DFT results

the barium tungsten sulfide BaWS4 in #88 was studied in DD-RSH-CAM with spin-orbit coupling, where its calculated band gap equals 2.93 eV.
Hf2TaO2N (1 2 0) in #38 was studied in DFT-r2SCAN, where its work function equals 3.33 eV.
The (110) surface of CoOsSiP7 in Pc (no spin) was studied in DFT-r2SCAN (remark: may be polar), where its surface energy equals 1.41 J/m2.
Within DFT-r2SCAN, the thulium gallium antimonide Tm6GaSb2 in #189 is found to have a density of 9.34 g/cm³, an energy above competing phases of 23 meV/atom and a states at Fermi level of 0.81 per eV per atom.
titanium(IV) oxide in #60 was studied in DFT-r2SCAN, where its volume equals 10.3 Å³/atom. Experiment gives TiO2 (P42/mnm) a volume of 10.41 Å³/atom (diffraction).
the cesium yttrium copper selenide Cs5Y6CuSe12 in #11 was studied in r2SCAN+rVV10, where its density equals 5.03 g/cm³, its energy above competing phases equals 15 meV/atom and its cohesive energy equals 4.71 eV/atom.
Within DFT-PBEsol, NiRhPb3 in Pnma is found to have a formation energy of 0.04 eV/atom.
Within the study of doping limits (r2SCAN+rVV10, against HSE06's band edges), B9C2N9 in #8 is found to have a p-type doping limit above the valence-band top of -1.08 eV, a n-type doping limit below the conduction-band bottom of -0.46 eV and a higher doping limit of -0.46 eV.